DFT results

crystal & space group & system & method & formation enthalpy [eV/atom] & lab value \\
\hline
tetragonal RhTeTh & P4/nmm & - & r2SCAN+rVV10 & -1.03 & - \\
YZrRe4 & P-3m1 & - & DFT-PBE & -0.28 & - \\
LiY2BCl2 & P-3m1 & - & DFT (r2SCAN) & -1.42 & - \\
tetragonal HSbZr & P4/nmm & - & r2SCAN+rVV10 & -0.67 & - \\
monoclinic Ge$_2$O$_6$Si & C2 & - & DFT (r2SCAN) & -2.17 & - \\
tetragonal Ca$_5$Pd$_2$Si & I4/mcm & - & DFT (r2SCAN) & -0.56 & - \\
SmScO₃ & R-3c & - & DFT (r2SCAN) & -3.76 & - \\
Cs6Zn2O5 & Cm & - & DFT (r2SCAN) & -1.37 & - \\
beta-ZrSi & Cmcm & - & r2SCAN+rVV10 & -1.00 & ZrSi (B27, Pnma): formation enthalpy = -35.3 kcal/mol (298 K) \\
orthorhombic GaLiO$_2$ & Pmc2$_1$ & - & r2SCAN+rVV10 & -2.24 & - \\
monoclinic AsClO & P2$_1$/c & - & DFT (r2SCAN) & -1.04 & - \\
SrSmThAl6 & P6mm & - & DFT (r2SCAN) & -0.42 & - \\
monoclinic MnNaNi$_2$O$_6$ & C2 & - & r2SCAN+U & -1.36 & - \\
cubic AsTh & Pm$\bar{3}$m & - & DFT-PBE & -1.11 & - \\
orthorhombic AlCuS$_4$Zn$_2$ & Pnma & - & r2SCAN+rVV10 & -0.94 & - \\
rhombohedral B$_{12}$Mg$_2$Nb$_3$Y$_2$ & R3m & - & DFT (r2SCAN) & -0.60 & - \\
RbBaScSi2O7 & P21/m & - & DFT (r2SCAN) & -3.21 & - \\
rhombohedral CSb$_2$Zr$_2$ & R$\bar{3}$m & - & DFT (r2SCAN) & -0.68 & - \\
CsBeBN2 & Cm & - & r2SCAN+rVV10 & -1.06 & - \\
trigonal HN$_4$Ta$_3$ & P$\bar{3}$m1 & no spin & r2SCAN+rVV10 & -0.94 & - \\
tetragonal AcCuSi$_3$ & I4mm & - & DFT (r2SCAN) & -0.36 & - \\
rhombohedral CsI$_3$ & R$\bar{3}$m & - & r2SCAN+rVV10 & -0.93 & CsI3 (Pnma): formation enthalpy = -361.9 kJ/mol (298.15 K, National Bureau of Standards evaluation of measurements) \\
milotaite (PdSbSe) & - & - & r2SCAN+rVV10 & -0.45 & - \\
rhombohedral EuS$_2$Sc & R$\bar{3}$m & - & DFT (r2SCAN) & -2.26 & - \\
YCo3 & R-3m & - & DFT-PBE & -0.17 & - \\
tetragonal As$_2$Ru$_2$Sr & I4/mmm & - & DFT-PBE & -0.66 & - \\
triclinic Ge$_{13}$Hf$_8$Te$_3$ & P$\bar{1}$ & - & DFT (r2SCAN) & -0.56 & - \\
orthorhombic Ge$_2$N$_2$O & Cmc2$_1$ & - & hybrid DFT (HSE06) & -0.59 & - \\
Ce2N2Te & C2/m & - & r2SCAN+rVV10 & -1.78 & - \\
orthorhombic Sn$_2$Zr & Fddd & - & DFT (r2SCAN) & -0.43 & - \\
Li2SeO4·H2O & P21 & - & DFT (r2SCAN) & -1.41 & formation enthalpy = -1419 kJ/mol for Li2H2SeO5 (298.15 K, National Bureau of Standards evaluation of thermochemical measurements) \\
CaIn & Pm-3m & - & DFT (r2SCAN) & -0.58 & - \\